Computed values

DFT (PBEsol) predicts that monoclinic silicon(IV) oxide (SiO2) (C2/c, #15) (-4.5% uniaxial strain along [010]) (remark: without LO-TO splitting) has a highest-frequency Γ mode without LO–TO splitting of 1234 cm^-1. When unstrained SiO2 (rutile (stishovite), P42/mnm) is measured, the highest zone-centre phonon is 967 cm⁻¹ (Raman scattering).
r2SCAN meta-GGA predicts that rhombohedral PbBi2TiO6 (R3, #146) has a ΘD (elastic) of 163.0 K.
MACE-MPA-0+D3(BJ) (machine-learned potential) predicts that trigonal W4SSe7 (P3m1, #156) (-2% uniaxial strain along [11-20]) has a V/N of 20.0 Å3/atom.
optB88-vdW predicts that hexagonal TaSnS4 (P-6m2, #187) has a V/N of 21.3 Å3/atom.
DFT (PBEsol) gives monoclinic Cd3Hg3S4Se2 (Cm, #8) (+0.8% uniaxial strain along [100]) a lattice parameter a of 22.06 angstrom, a length of lattice vector b of 4.188 angstrom, a lattice constant c of 6.832 angstrom, a theoretical density of 6.448 g cm⁻³, a mean nearest-neighbor separation of 2.555 angstrom and a shortest Se nearest-neighbour distance of 2.621 angstrom.
DFT (PBEsol) gives tetragonal ZrTaCu2 (P4mm, #99) a near-Fermi-level density of states (DOS, window half-width ≈ 0.4 eV) of 0.883 states/eV per atom.
DFT (PBEsol) predicts that monoclinic TaNbO5 (Pm, #6) (+2% uniaxial strain along [100], other dimensions held) has a computed band gap of 1.87 eV.
PBE0 predicts that Zn4SSeTe2 (Amm2) has a computed band gap of 2.32 eV.
PET-OMAD-S (machine-learned potential) gives cubic beryllium monoxide (BeO) (F-43m, #216) an energy relative to wurtzite of 6.81 meV per atom.
MACE-MPA-0 (machine-learned potential) gives monoclinic Li3V2SbO6 (C2/m, #12) a wavenumber of the lowest-lying optical phonon at the Brillouin zone centre (negative if imaginary) of -128.8 cm^-1.
rVV10 gives rhombohedral HfTaC2 (R3m, #160) (remark: doubtful: it includes the strain energy of another functional's geometry) a ΔHf of -0.28 eV atom⁻¹.
PET-MAD-S 1.6 (machine-learned potential) gives Hg4ZnS5 (R3m) a bulk modulus K of 57 GPa.
DFT (PBE) gives cubic caesium hexafluoroaluminate (Fm-3m, #225) (+2% uniaxial strain along [111]) an electron band mass of 0.44 m₀.
PBEsol+D3(BJ) predicts that tetragonal SnCdTe2 (P4/mmm, #123) has a near-Fermi-level density of states (DOS, window half-width ≈ 0.2 eV) of 0.233 states/eV per atom and an average Fermi velocity of 6.887 10⁵ m/s.
SevenNet-0 (machine-learned potential) gives CuAgInGaO4 (P3m1) a wavenumber of the lowest-lying optical phonon at the Brillouin zone centre (negative if imaginary) of 32.45 cm^-1.
DFT (PBE) gives tetragonal CaMgF4 (P4/mmm, #123) (-1% biaxial strain in the (100) plane) a total energy per atom referenced to zero strain of 1.454 meV per atom and an average in-plane stress (tensile positive) of -1.550 GPa.
DFT (PBE) gives tetragonal Sr2HfTiO6 (I4/m, #87) (remark: doubtful: it includes the strain energy of another functional's geometry) a ΔHf of -3.24 eV atom⁻¹.
MACE-MPA-0 (machine-learned potential) gives tetragonal Mn6CuAl (P4/mmm, #123) a stiffness matrix element C44 of 101.1 GPa, a Poisson's ratio from the Hill-averaged bulk and shear moduli of 0.274, a longitudinal sound speed in the polycrystalline material of 5.282 km/s, a polycrystalline shear wave velocity of 2.947 km/s and a ΘD (elastic) of 421.3 K.
DFT (PBEsol) predicts that In4Al2B2Sb3As5 (C2) has an energy relative to the ordered Amm2 structure of -1.596 meV per atom.
PBE+U gives orthorhombic EuNi2PbSn3 (Pnma, #62) a V/N of 22.1 Å3/atom.
MACE-MPA-0 (machine-learned potential) gives cubic Cd2Bi2O7 (Fd-3m, #227) a V/N of 14.5 Å3/atom.
PBE+D3(BJ) predicts that tetragonal Zn2SSe (P-4m2, #115) (-0.5% uniaxial strain along [100]) has a V/N of 20.9 Å3/atom.
PET-OMat-S (machine-learned potential) predicts that tetragonal SnSi4C5 (I-4m2, #119) has a stiffness matrix element C44 of 182.0 GPa.
MACE-MPA-0+D3(BJ) (machine-learned potential) gives tetragonal Zn4GeSi3Sb8 (P-4, #81) a V/N of 27.5 Å3/atom.
PW91 gives Ta (Fm-3m) a near-Fermi-level density of states (DOS, window half-width ≈ 0.2 eV) of 1.238 states/eV per atom and an average Fermi velocity of 5.512 10⁵ m/s.
rev-vdW-DF2 gives InB2N3 (P63/mcm) a lattice parameter a of 4.896 angstrom, a lattice constant c of 7.044 angstrom, a theoretical density of 4.053 g cm⁻³ and a mean nearest-neighbor separation of 1.567 angstrom.
DFT (PBEsol) gives Lu2Si2O7 (C2/m) (+2.4% uniaxial strain along [100], other dimensions held) (remark: without LO-TO splitting) a highest-frequency Γ mode without LO–TO splitting of 1038 cm^-1.
r2SCAN meta-GGA predicts that monoclinic ScAlSi2O7 (C2, #5) has a wavenumber of the lowest-lying optical phonon at the Brillouin zone centre (negative if imaginary) of 110.1 cm^-1.
GW (G₀W₀@PBE) gives orthorhombic Ca3AsSb (Pmm2, #25) (+2% biaxial strain in the (001) plane) a computed direct gap Eg,dir of 1.631 eV.
DFT (PBEsol) gives cubic cesium silicofluoride (Cs2SiF6) (Fm-3m, #225) (-1% uniaxial strain along [111]) a total energy per atom referenced to zero strain of 0.163 meV per atom and an applied uniaxial stress (σ > 0 for tension) of -0.185 GPa.
PBE+D3(BJ) predicts that Ga2SSe2 (P3m1) (at 3 GPa) has a V/N of 19.5 Å3/atom.
GLLB-SC predicts that ZrGeHf2O8 (P3) (at 8 GPa) has a computed direct gap Eg,dir of 8.458 eV.